DFT results

rev-vdW-DF2 gives 3R-MoSe2 in R3m (remark: without LO-TO splitting) a highest Γ-point phonon frequency of 342 1/cm. Measurements on MoSe2 (2H, P63/mmc) find a highest zone-centre phonon of 353 cm⁻¹ (few layers, film, 2 layers, 300 K, confocal Raman).

SevenNet-0 (machine-learned potential) predicts that tetragonal CdCuOS in P4/nmm, tetragonal (-1.5% isotropic strain within the (100) plane) (remark: without LO-TO splitting) has a highest Γ-point phonon frequency of 520 1/cm.